Calculated properties

Calculations on YRuO3 (Pnma, #62) (+0.8% biaxial strain parallel to (010)) with HSE06 yield a largest single-site spin moment (m_max) of 0.698 μB, an E(ε) − E(0) of 1.763 meV per atom and a mean biaxial stress (tension positive) of 3.098 GPa. Experimentally, unstrained YRuO3 (Pnma) has an ordered moment of 0.33 μB (for Ru, 1.7 K, neutron powder diffraction).
With PBEsol+SOC, we obtain for CuAgCoBr4 (I-4) a largest single-site spin moment (m_max) of 2.321 μB and a largest magnitude of the atomic orbital moment μL of 0.178 μB.
Calculations on CuF3 (C2/m, #12) (-0.8% biaxial strain parallel to (001)) with rVV10 yield a largest single-site spin moment (m_max) of 1.099 μB, an E(ε) − E(0) of 0.643 meV per atom and a mean biaxial stress (tension positive) of -1.035 GPa.
Calculations on CuC2N2S2 (P-1, #2) with LDA+U (remark: not the ground state) yield a largest single-site spin moment (m_max) of 0.482 μB. Experimentally, CuC2N2S2 (P-1) has an ordered moment of 0.3 μB (triclinic chain structure, for Cu, 1.4 K, powder neutron diffraction).
With PBEsol, we obtain for BaInFeF6 (P3m1, #156) a largest single-site spin moment (m_max) of 3.992 μB.
Calculations on alpha-O (C2/m, #12) (at 1.5 GPa) with MN15-L yield a largest single-site spin moment (m_max) of 0.841 μB.
With HSE06+D3(BJ), we obtain for MoVS3Se (P3m1, #156) a largest single-site spin moment (m_max) of 1.039 μB.
With MS-PBEl, we obtain for Ba2V3O9 (P21, #4) (+2.25% uniaxial deformation along [001]) a largest single-site spin moment (m_max) of 0.988 μB.
With TASK, we obtain for SrCuBr4 (I4/mcm, #140) a largest single-site spin moment (m_max) of 0.497 μB.
With r2SCAN+SOC, we obtain for KRuF6 (P312, #149) a largest single-site spin moment (m_max) of 2.185 μB and a largest magnitude of the atomic orbital moment μL of 0.031 μB.
Calculations on α-FeF3 with r2SCAN+SOC (remark: not the ground state) yield a largest single-site spin moment (m_max) of 4.342 μB and a largest magnitude of the atomic orbital moment μL of 0.009 μB. In experiments on it, the ordered moment is 4.45 μB (rhombohedral, for Fe, neutron diffraction).
Calculations on CsNdS2 (P63/mmc, #194) ((0001) biaxial strain, ε∥ = +3%, ε⊥ = 0) with r2SCAN yield a largest single-site spin moment (m_max) of 3.029 μB, an E(ε) − E(0) of 16.30 meV per atom and a mean biaxial stress (tension positive) of 2.635 GPa.